DFT results

1. CoCuAl3 in P3m1: revPBE D(E) averaged from about 0.2 eV below to about 0.2 eV above E_F 0.271 states/eV per atom
2. half-Heusler MgCuSb in F-43m: DFT-LDA D(E) averaged from about 0.2 eV below to about 0.2 eV above E_F 0.139 states/eV per atom
3. gray tin (tin), P = 1 GPa: GGA-PBE D(E) averaged from about 0.2 eV below to about 0.2 eV above E_F 0.073 states/eV per atom
4. CsS₂ in I4/mmm: revPBE D(E) averaged from about 0.2 eV below to about 0.2 eV above E_F 1.867 states/eV per atom, Fermi velocity averaged over the Fermi surface 1.365 10⁵ m/s, direction-averaged Drude plasma frequency 1.865 eV, ω_p (basal plane) 1.298 eV, Drude ħω_p (c-axis component) 2.659 eV, direction-averaged ρλ 22.07 10⁻¹⁶ Ω m²
5. delta-hafnium mononitride, -2.4% isotropic strain within the (110) plane: GGA-PBE D(E) averaged from about 0.2 eV below to about 0.2 eV above E_F 0.287 states/eV per atom, Fermi velocity averaged over the Fermi surface 11.07 10⁵ m/s, strain-induced change in total energy 22.48 meV per atom, mean in-plane stress σ_∥ (positive = tensile) -13.59 GPa
6. γ-CuTi-type AgTi, +3% isotropic strain within the (001) plane: revPBE D(E) averaged from about 0.2 eV below to about 0.2 eV above E_F 0.468 states/eV per atom, mean in-plane stress σ_∥ (positive = tensile) 3.148 GPa
7. Ga₃Nb in I4/mmm: r2SCAN meta-GGA D(E) averaged from about 0.2 eV below to about 0.2 eV above E_F 0.138 states/eV per atom, direction-averaged Drude plasma frequency 2.127 eV, ω_p (basal plane) 2.054 eV, Drude ħω_p (c-axis component) 2.267 eV, direction-averaged ρλ 52.69 10⁻¹⁶ Ω m², ρ_0λ within the basal plane 61.93 10⁻¹⁶ Ω m²
8. AuGa2 in Fm-3m, +2.4% uniaxial strain along [001]: r2SCAN meta-GGA D(E) averaged from about 0.2 eV below to about 0.2 eV above E_F 0.288 states/eV per atom, Fermi velocity averaged over the Fermi surface 11.60 10⁵ m/s, direction-averaged Drude plasma frequency 7.780 eV, ω_p (basal plane) 7.643 eV, Drude ħω_p (c-axis component) 8.047 eV, direction-averaged ρλ 10.41 10⁻¹⁶ Ω m²
9. CdTi₂ in I4/mmm: GGA-PBE D(E) averaged from about 0.2 eV below to about 0.2 eV above E_F 0.653 states/eV per atom, Fermi velocity averaged over the Fermi surface 2.705 10⁵ m/s, direction-averaged Drude plasma frequency 3.133 eV, ω_p (basal plane) 3.225 eV, Drude ħω_p (c-axis component) 2.941 eV, direction-averaged ρλ 18.22 10⁻¹⁶ Ω m²
10. hcp Cd in P63/mmc, +1.5% biaxial strain in the (10-10) plane: GGA-PBEsol (remark: doubtful) D(E) averaged from about 0.2 eV below to about 0.2 eV above E_F 0.243 states/eV per atom, strain-induced change in total energy 3.464 meV per atom
11. A15 IrV₃: DFT-LDA (remark: doubtful) D(E) averaged from about 0.2 eV below to about 0.2 eV above E_F 0.718 states/eV per atom
12. AlCTi₃ in Pm-3m, -0.75% isotropic strain within the (001) plane: GGA-PBEsol D(E) averaged from about 0.2 eV below to about 0.2 eV above E_F 0.572 states/eV per atom, direction-averaged Drude plasma frequency 3.137 eV, ω_p (basal plane) 3.089 eV, Drude ħω_p (c-axis component) 3.229 eV, direction-averaged ρλ 15.87 10⁻¹⁶ Ω m², ρ_0λ within the basal plane 16.31 10⁻¹⁶ Ω m²
13. alpha-scandium, uniaxial [0001] strain of -4.5%, laterally clamped: GGA-PBEsol D(E) averaged from about 0.2 eV below to about 0.2 eV above E_F 1.709 states/eV per atom, Fermi velocity averaged over the Fermi surface 2.799 10⁵ m/s, direction-averaged Drude plasma frequency 4.286 eV, ω_p (basal plane) 3.480 eV, Drude ħω_p (c-axis component) 5.557 eV, direction-averaged ρλ 8.353 10⁻¹⁶ Ω m²
14. platinum, +3% isotropic strain within the (001) plane: DFT-LDA D(E) averaged from about 0.2 eV below to about 0.2 eV above E_F 1.759 states/eV per atom, Fermi velocity averaged over the Fermi surface 4.237 10⁵ m/s, direction-averaged Drude plasma frequency 8.826 eV, ω_p (basal plane) 8.779 eV, Drude ħω_p (c-axis component) 8.917 eV, direction-averaged ρλ 3.567 10⁻¹⁶ Ω m²; vs measured: unstrained Pt (Fm-3m): plasma energy 5.1 eV; unstrained Pt (fcc, Fm-3m): plasma energy 5.15 eV (optical)
15. rutile osmium dioxide: r2SCAN meta-GGA D(E) averaged from about 0.2 eV below to about 0.2 eV above E_F 0.367 states/eV per atom, direction-averaged Drude plasma frequency 3.421 eV, ω_p (basal plane) 3.539 eV, Drude ħω_p (c-axis component) 3.171 eV, direction-averaged ρλ 16.83 10⁻¹⁶ Ω m², ρ_0λ within the basal plane 15.68 10⁻¹⁶ Ω m²
16. HfTaNb2C4 in I-4m2: RPBE D(E) averaged from about 0.2 eV below to about 0.2 eV above E_F 0.302 states/eV per atom
17. LaRu2P2 in I4/mmm: GGA-PBEsol D(E) averaged from about 0.2 eV below to about 0.2 eV above E_F 0.494 states/eV per atom, direction-averaged Drude plasma frequency 4.465 eV, ω_p (basal plane) 3.729 eV, Drude ħω_p (c-axis component) 5.657 eV, direction-averaged ρλ 13.47 10⁻¹⁶ Ω m², ρ_0λ within the basal plane 19.51 10⁻¹⁶ Ω m²
18. AlB2-type yttrium diboride, uniaxial [11-20] strain of +2%, laterally clamped: GGA-PBEsol D(E) averaged from about 0.2 eV below to about 0.2 eV above E_F 0.326 states/eV per atom, Fermi velocity averaged over the Fermi surface 6.013 10⁵ m/s, direction-averaged Drude plasma frequency 5.173 eV, direction-averaged ρλ 11.62 10⁻¹⁶ Ω m², strain-induced change in total energy 5.436 meV per atom, uniaxial stress (tension positive) 7.199 GPa
19. cobalt ditelluride in Pnnm: RPBE D(E) averaged from about 0.2 eV below to about 0.2 eV above E_F 0.802 states/eV per atom, near-E_F spin polarization -6.93 %, maximum local spin moment 0.327 μ_B
20. omega-titanium: GGA-PBEsol D(E) averaged from about 0.2 eV below to about 0.2 eV above E_F 0.962 states/eV per atom, Fermi velocity averaged over the Fermi surface 2.294 10⁵ m/s, direction-averaged Drude plasma frequency 3.271 eV, ω_p (basal plane) 3.255 eV, Drude ħω_p (c-axis component) 3.304 eV, direction-averaged ρλ 13.82 10⁻¹⁶ Ω m²; vs measured: Ti (P63/mmc): plasma energy 2.52 eV (Drude fit by eye to infrared optical constants)
21. HfWAlC in P-6m2: GGA-PBE D(E) averaged from about 0.2 eV below to about 0.2 eV above E_F 0.543 states/eV per atom
22. CN₂Nb₂W in P-6m2: r2SCAN meta-GGA D(E) averaged from about 0.2 eV below to about 0.2 eV above E_F 0.233 states/eV per atom, Voigt–Reuss–Hill shear modulus 198.1 GPa, polycrystalline Young's modulus (Hill) 494.2 GPa, elastic modulus C11 575.6 GPa, elastic modulus C12 249.9 GPa, elastic modulus C13 149.9 GPa
23. Heusler GaNi₂Zr in Fm-3m: r2SCAN meta-GGA D(E) averaged from about 0.2 eV below to about 0.2 eV above E_F 0.761 states/eV per atom, Fermi velocity averaged over the Fermi surface 3.416 10⁵ m/s
24. Ta₂Ti in Cmcm: GGA-PBEsol D(E) averaged from about 0.2 eV below to about 0.2 eV above E_F 1.692 states/eV per atom, Voigt–Reuss–Hill shear modulus 29.35 GPa, polycrystalline Young's modulus (Hill) 83.32 GPa, ν_H 0.420, aggregate compressional wave velocity V_P 4.007 km s⁻¹, polycrystalline transverse sound velocity 1.491 km s⁻¹
25. AlB2-type TaB2 in P6/mmm: revPBE D(E) averaged from about 0.2 eV below to about 0.2 eV above E_F 0.346 states/eV per atom, Fermi velocity averaged over the Fermi surface 8.639 10⁵ m/s, direction-averaged Drude plasma frequency 9.148 eV, ω_p (basal plane) 9.021 eV, Drude ħω_p (c-axis component) 9.395 eV, direction-averaged ρλ 5.763 10⁻¹⁶ Ω m²
26. rocksalt scandium arsenide in Fm-3m: GGA-PBEsol D(E) averaged from about 0.2 eV below to about 0.2 eV above E_F 0.138 states/eV per atom, Voigt–Reuss–Hill shear modulus 57.75 GPa, polycrystalline Young's modulus (Hill) 143.6 GPa, elastic modulus C11 214.7 GPa, elastic modulus C12 32.25 GPa, elastic modulus C44 42.17 GPa
27. ZrWAl6 in P4/mmm: GGA-PBE D(E) averaged from about 0.2 eV below to about 0.2 eV above E_F 0.359 states/eV per atom
28. rutile ruthenium(IV) oxide: r2SCAN meta-GGA D(E) averaged from about 0.2 eV below to about 0.2 eV above E_F 0.485 states/eV per atom, direction-averaged Drude plasma frequency 3.453 eV, ω_p (basal plane) 3.513 eV, Drude ħω_p (c-axis component) 3.329 eV, direction-averaged ρλ 13.83 10⁻¹⁶ Ω m², ρ_0λ within the basal plane 13.41 10⁻¹⁶ Ω m²; vs measured: plasma energy 5.22 eV (Drude term of Drude-Lorentz fit, bulk), plasma energy 3.16 eV (in the basal plane, for light polarised along a, at 10 K and at room temperature, from optical reflectivity, on a single crystal)
29. LaAuGe in P63mc, -1.5% biaxial strain in the (0001) plane: GGA-PBEsol (remark: doubtful) D(E) averaged from about 0.2 eV below to about 0.2 eV above E_F 0.274 states/eV per atom
30. CsCl-type titanium aluminide, lattice parameters set to TiMo values: GGA-PBE D(E) averaged from about 0.2 eV below to about 0.2 eV above E_F 1.096 states/eV per atom, Fermi velocity averaged over the Fermi surface 2.803 10⁵ m/s
31. Al₂C₂Hf₃W in P3m1, lattice parameters set to Ti₃WAl₂C₂ values: GGA-PBEsol D(E) averaged from about 0.2 eV below to about 0.2 eV above E_F 0.345 states/eV per atom
32. Cl₆FeMg₂ in Fm-3m: GGA-PBEsol D(E) averaged from about 0.2 eV below to about 0.2 eV above E_F 0.447 states/eV per atom, near-E_F spin polarization -71.61 %, maximum local spin moment 0.336 μ_B